crystal  space group  case  theory  theoretical bandgap energy [eV]  measured
Zn2SSe  P3m1  +0.5% uniaxial strain along [0001]  LDA  1.23  -
In2Al3As4Sb  R3m  -  TPSS  0.55  -
2H β-gallium selenide  -  -  HSE06@PBE  1.55  band gap 2.0 eV
Zr3O  P6322, #182  (10-10) biaxial strain, ε = +0.5%  PBE  0.00  -